Simulation summary

HSE06 hybrid DFT gives substitutional Sn on the Hg site in ZnHgCdS3 in P21 (1 in every 6 substituted) a calculated width of the largest electronic gap close to EF of 1.097 eV and a calculated E_gap (HOMO-LUMO) of 1.097 eV. HSE06 hybrid DFT gives substitutional Pb on the Sc site in thortveitite-type scandium digermanate in C2/m (1 in every 6 substituted) a calculated width of the largest electronic gap close to EF of 3.468 eV, a calculated E_gap (HOMO-LUMO) of 1.060 eV, a net μ_spin per cell of 1 Bohr magnetons and a largest atomic spin magnetic moment of 0.218 Bohr magnetons. HSE06 hybrid DFT gives In3AgP2Se2 in P-4m2 a calculated width of the largest electronic gap close to EF of 0.946 eV and a calculated E_gap (HOMO-LUMO) of 0.946 eV. revPBE0 gives In2AsSb in P1 (remark: doubtful) a calculated width of the largest electronic gap close to EF of 0.632 eV and a calculated E_gap (HOMO-LUMO) of 0.632 eV. In the lab, InAs0.50Sb0.50 (alloy, zinc blende, F-43m) shows a band gap of 0.11 eV (film, 5 K, magneto-infrared transmission). mTASK gives neutral interstitial Kr in TlCdCsCl6 in P312 (supercell of 27 atoms) a calculated width of the largest electronic gap close to EF of 3.644 eV and a calculated E_gap (HOMO-LUMO) of 3.644 eV. DD-r²SCANH predicts that InCdAsS in R3m has a calculated width of the largest electronic gap close to EF of 1.050 eV and a calculated E_gap (HOMO-LUMO) of 1.050 eV. r²SCAN+D3(BJ) predicts that a neutral Ga-on-Al antisite (site 1 of 2) in Ga6Al2P3As5 in Pm (32-atom cell) has a calculated width of the largest electronic gap close to EF of 1.539 eV and a calculated E_gap (HOMO-LUMO) of 1.539 eV. HSE06 hybrid DFT gives substitutional Ca on the Cd site in wurtzite cadmium(II) sulfide in P63mc (1 in every 18 substituted) a calculated width of the largest electronic gap close to EF of 2.304 eV and a calculated E_gap (HOMO-LUMO) of 2.304 eV. Measurements on undoped CdS (P63mc) find a band gap of 2.4 eV (bulk). HSE06 hybrid DFT predicts that a neutral S vacancy (next to 1 Ag, 2 In and 1 Mg) in InAgMg2S4 in Cm (supercell of 32 atoms) has a calculated width of the largest electronic gap close to EF of 1.164 eV and a calculated E_gap (HOMO-LUMO) of 1.164 eV. HSE06 hybrid DFT gives substitutional P on the O site (4-fold site) in zinc metagermanate in Pnma (1 in every 24 substituted) a calculated width of the largest electronic gap close to EF of 1.685 eV, a calculated E_gap (HOMO-LUMO) of 1.685 eV, a net μ_spin per cell of 1 Bohr magnetons and a largest atomic spin magnetic moment of 0.368 Bohr magnetons. HSE06 hybrid DFT predicts that Ga6PAs5 in P-4m2 has a calculated width of the largest electronic gap close to EF of 1.583 eV and a calculated E_gap (HOMO-LUMO) of 1.583 eV. r²SCAN0 predicts that andalusite (Al2SiO5) has a calculated width of the largest electronic gap close to EF of 7.969 eV and a calculated E_gap (HOMO-LUMO) of 7.969 eV. Experiment gives it a band gap of 9.2 eV (andalusite, 300 K, normal-incidence specular reflectance). mBEEF predicts that BiSAt in P21/m has a calculated width of the largest electronic gap close to EF of 1.581 eV and a calculated E_gap (HOMO-LUMO) of 1.581 eV. DD-RSH-CAM predicts that a neutral O vacancy (site 2 of 5) in ZnO in P3m1 (30-atom cell) has a calculated width of the largest electronic gap close to EF of 3.100 eV and a calculated E_gap (HOMO-LUMO) of 3.100 eV. Experimentally, undoped ZnO (hexagonal, P63mc) has a band gap of 3.35 eV. PBEsol+U predicts that substitutional F on the O site (site 4 of 5) in Mo2ULi2O10 in P-1 (10% F substitution) (remark: doubtful) has a calculated width of the largest electronic gap close to EF of 0.872 eV. HSE06 hybrid DFT gives a neutral vanadium vacancy in MoVF6 in R-3 (supercell of 32 atoms) a calculated width of the largest electronic gap close to EF of 1.924 eV, a calculated E_gap (HOMO-LUMO) of 1.924 eV, a net μ_spin per cell of 15 Bohr magnetons and a largest atomic spin magnetic moment of 1.988 Bohr magnetons.